{"formula": "SeS2", "sg": "C2", "xc": "r2SCAN and r2SCAN+rVV10", "largest component of the Pockels tensor [pm/V]": 14.8, "largest product of the cubed refractive index and the Pockels coefficient [pm/V]": 195, "maximum electro-optic figure of merit n³r/ε (ε along the field) [pm/V]": 32.9}
{"formula": "HfTi₂Pd₄Sb₄", "sg": "I4̄2m", "case": "at 600 kelvin", "xc": "DFT-r2SCAN", "a-axis κ_ph within one 100 nm crystallite [W/(m·K)]": 2.5, "phonon thermal conductivity in the b direction inside one 100 nm grain [W/(m·K)]": 2.5, "single-grain lattice thermal conductivity κ_l (c axis, 100 nm grain) [W/(m·K)]": 2.4}
{"formula": "half-Heusler ZrNiBi", "xc": "DFT-r2SCAN", "maximum phonon energy [meV]": 24}
{"formula": "Sc2TiO5", "sg": "Cmc21", "case": "electrons", "xc": "r2SCAN with spin–orbit coupling", "Seebeck coefficient (1e+18 cm⁻³ doping, 900 K) [uV/K]": -815, "Seebeck coefficient (1e+19 cm⁻³ doping, 900 K) [uV/K]": -616, "Seebeck coefficient (1e+20 cm⁻³ doping, 900 K) [uV/K]": -418, "Seebeck coefficient (1e+21 cm⁻³ doping, 900 K) [uV/K]": -218}
{"formula": "CaPtAs", "sg": "I4₁md", "xc": "DFT-r2SCAN", "dω/dP of the highest-frequency phonon [cm-1/GPa]": 5.0, "mode gamma of the highest-energy phonon": 1.83, "minimum phonon Gruneisen parameter with a low-frequency cutoff of 50 cm-1": -0.5, "elastic bulk modulus [GPa]": 90}
{"formula": "K₂AgSb", "sg": "Cmcm", "case": "conduction-band electrons", "xc": "HSE06 with spin–orbit coupling", "Seebeck coefficient (1e+18 cm⁻³ doping, 300 K) [uV/K]": -402, "Seebeck coefficient (1e+19 cm⁻³ doping, 300 K) [uV/K]": -211, "Seebeck coefficient (1e+20 cm⁻³ doping, 300 K) [uV/K]": -69, "Seebeck coefficient (1e+21 cm⁻³ doping, 300 K) [uV/K]": -44}
{"formula": "Sc2CF2", "sg": "R-3m", "case": "at 300 K", "xc": "r2SCAN+rVV10", "cubic anharmonic force as a percentage of the harmonic force at classical thermal displacements": 15, "four-phonon percentage of the total scattering rate of heat-carrying phonons": 7, "off-diagonal contribution to lattice thermal conductivity in percent": 1}
{"formula": "Y3Co11B4", "sg": "P6/mmm", "xc": "DFT-r2SCAN", "percentage change in lattice constant a for a volume change of 1%": 0.35, "percentage change in lattice constant c for a volume change of 1%": 0.31}
{"formula": "BaSrMgSb2", "sg": "Cmc21", "xc": "r2SCAN with spin–orbit coupling", "remark": "The undoped crystal's own electrons and holes change the coefficient by 10 μV/K or more up to 10¹⁸ per cm³ at 900 K, and the second set's often at heavier doping and lower temperature too. Those values hang on the gap, and on giving electrons and holes the same relaxation time. r2SCAN usually makes a gap too narrow. HSE06 gives these bands a gap of 0.87 eV", "Seebeck coefficient α at 600 K without doping [uV/K]": -161, "Seebeck coefficient α at 900 K without doping [uV/K]": -141}
{"formula": "Rb₃FeS₃", "sg": "P2₁/c", "xc": "r2SCAN+rVV10", "net magnetization [μB/atom]": 0.0}
{"formula": "Ag₄HgGe₂S₇", "sg": "Cc", "case": "valence-band holes", "xc": "r2SCAN with spin–orbit coupling", "remark": "The undoped crystal's own electrons and holes change the coefficient by 10 μV/K or more up to 10¹⁹ per cm³ at 900 K, and the second set's often at heavier doping and lower temperature too. Those values, of which some even have their sign reversed, hang on the gap, and on giving electrons and holes the same relaxation time. r2SCAN usually makes a gap too narrow. HSE06 gives these bands a gap of 1.62 eV", "Seebeck coefficient (1e+18 cm⁻³ doping, 300 K) [uV/K]": 583, "Seebeck coefficient (1e+19 cm⁻³ doping, 300 K) [uV/K]": 385, "Seebeck coefficient (1e+20 cm⁻³ doping, 300 K) [uV/K]": 192, "Seebeck coefficient (1e+21 cm⁻³ doping, 300 K) [uV/K]": 34}
{"formula": "CsTiBr₃", "sg": "C2/m", "xc": "r2SCAN+U+rVV10", "mean atomic volume [Å³/atom]": 32, "experimental value": "CsTiBr3 (P63/mmc): volume = 32.27 Å³/atom (diffraction)"}